First-principles data

## AgGaSe2 [Fdd2]
HSE06 results
theoretical band gap: 1.37 eV
experiment: AgGaSe2 (chalcopyrite, I-42d): band gap 1.8 eV (298 K, direct)

## CuZnGa2 [Cmcm], (010)-plane biaxial strain: -1%
HSE06 results
theoretical band gap: 0.00 eV

## antifluorite K2ReCl6, uniaxial strain ε = +1.5% along [001]
r2SCAN results
remark: not the ground state
theoretical band gap: 1.67 eV

## Sn2Ge3Se2Te3 [R-3m]
PBEsol results
theoretical band gap: 0.00 eV

## Pb4Sb6S13 [P1], at 0.5 gigapascals
HSE06 results
theoretical band gap: 1.54 eV

## Fe4IrIn5 [P4/mmm]
PBEsol+DMFT results
theoretical band gap: 0.00 eV

## Sn4Ge4SeSTe6 [P-1]
rSCAN results
theoretical band gap: 0.28 eV

## Ne [Fm-3m]
rVV10 results
theoretical band gap: 11.62 eV
experiment: Ne (Fm-3m): band gap 21.58 eV (at an unstated temperature, by optical transmission, on a film)

## MgCd3Se4 [C2/m], +3% uniaxial strain along [100]
MS-PBEl results
remark: doubtful: the gap is so narrow that the bands may be crossed or inverted
theoretical band gap: 0.02 eV

## K3Ag2AuAs2 [C2/m], +2.4% biaxial strain in the (001) plane
PBEsol results
theoretical band gap: 1.02 eV

## WC-type ZrTe
HSE06 results
theoretical band gap: 0.00 eV

## Sr2RuFeO6 [C2/m]
HSE06 results
remark: doubtful
theoretical band gap: 0.99 eV

## SrPtPb [P213], -1.5% biaxial strain in the (001) plane
r2SCAN results
theoretical band gap: 0.00 eV

## Y2Si2O7 [P21/m], +2% biaxial strain in the (001) plane
r²SCANh results
theoretical band gap: 6.75 eV

## ZrSi [Cmmm]
PBEsol results
theoretical band gap: 0.00 eV
experiment: ZrSi (B27, Pnma): band gap 0 eV (metallic, no gap)

## Fe2S3 [R-3]
HSE06 results
theoretical band gap: 0.00 eV

## AgAlSiTe4 [I-4], uniaxial strain ε = +1.6% along [001]
LAK results
remark: doubtful: the k-points may have missed a band edge, or a crossing of bands
theoretical band gap: 1.77 eV

## BaNiO3 [P6_3mc], (10-10)-plane biaxial strain: +1%
HSE06 results
theoretical band gap: 3.07 eV

## Ga2AlN2Sb [Imm2]
PBEsol results
theoretical band gap: 0.00 eV

## HfSeS4 [P2/m]
HSE06+D3 results
theoretical band gap: 1.47 eV

## Nb2MoSe6 [C2/m]
HSE06+D3(BJ) results
theoretical band gap: 0.00 eV

## HgCd6Te7 [I-4m2]
r2SCAN results
theoretical band gap: 0.84 eV

## Cu2Te [C2/m]
r²SCAN+D3(BJ) results
theoretical band gap: 0.00 eV
experiment: Cu2Te (hexagonal): band gap 1.1 eV (300 K, direct, uncertain)

## In3GaN3Sb [P3m1]
HSEsol results
theoretical band gap: 0.00 eV

## MgAl2O4 spinel, uniaxial strain ε = +1.5% along [111]
HSE06 results
theoretical band gap: 7.05 eV

## Cs3K2AuBi2 [R-3m]
HSE06 results
theoretical band gap: 0.98 eV

## In3Al3Se2Te4 [Cm]
HSE06+D3 results
theoretical band gap: 1.92 eV

## La2GeBr2 [P-3m1]
HSE06+D3(BJ) results
theoretical band gap: 0.62 eV

## cubic KMnCl3, (111)-plane biaxial strain: -3%
GW (G₀W₀@HSE06) results
theoretical band gap: 6.70 eV

## LaAs2 [Cmmm]
PBEsol results
theoretical band gap: 0.00 eV

## SiAl2C [R-3m]
LDA results
theoretical band gap: 0.00 eV

## NbSBr2 [C2]
LDA results
theoretical band gap: 0.55 eV